DFT results

With DFT-r2SCAN, we obtain for monoclinic Ag1 Cd1 In1 Mg1 S4 (space group Cm) (+5.4% shear strain between [001] and [010]) a calculated smallest direct gap of 0.836 eV.
With HSE06+D3, we obtain for rhombohedral Se (space group R-3) (at 1.5 GPa) a calculated smallest direct gap of 2.275 eV. Experiment gives Se (P3221) at ambient pressure a smallest direct gap of 1.95 eV (at an unstated temperature).
Calculations on orthorhombic As3 Cs1 Hg2 Mg2 (space group Pmmm) with DFT-r2SCAN yield a calculated smallest direct gap of 0.325 eV.
Calculations on Ag2O3 (space group Fdd2) (-2% biaxial strain in the (100) plane) with GW (G0W0@HSE06) yield a calculated smallest direct gap of 2.050 eV.
Calculations on orthorhombic Hf1 O2 (space group Pbcn) (+1.5% uniaxial strain along [001], other dimensions held) with DFT-HSE06 yield a calculated smallest direct gap of 6.367 eV, a hole mass (harmonic mean over directions) of 2.572 m_e and a uniaxial stress, positive in tension of 4.988 GPa. Experimentally, unstrained Hf1 O2 (monoclinic, P21/c) has a smallest direct gap of 5.61 eV (powder, 300 K, diffuse reflectance).
With evGW0@r2SCAN, we obtain for tetragonal Ag1 O2 Rb5 Te1 (space group P4/mmm) a calculated smallest direct gap of 2.756 eV.
With MN15-L, we obtain for tetragonal SrHfO₃ (space group I4/mcm) (at 3 GPa) a calculated smallest direct gap of 5.065 eV. In experiments on SrHfO3 (Pnma), the band gap is 6.1 eV (film, spectroscopic ellipsometry).
With rev-vdW-DF2, we obtain for orthorhombic Pb1 S2 Sn1 (space group Amm2) a calculated smallest direct gap of 0.844 eV.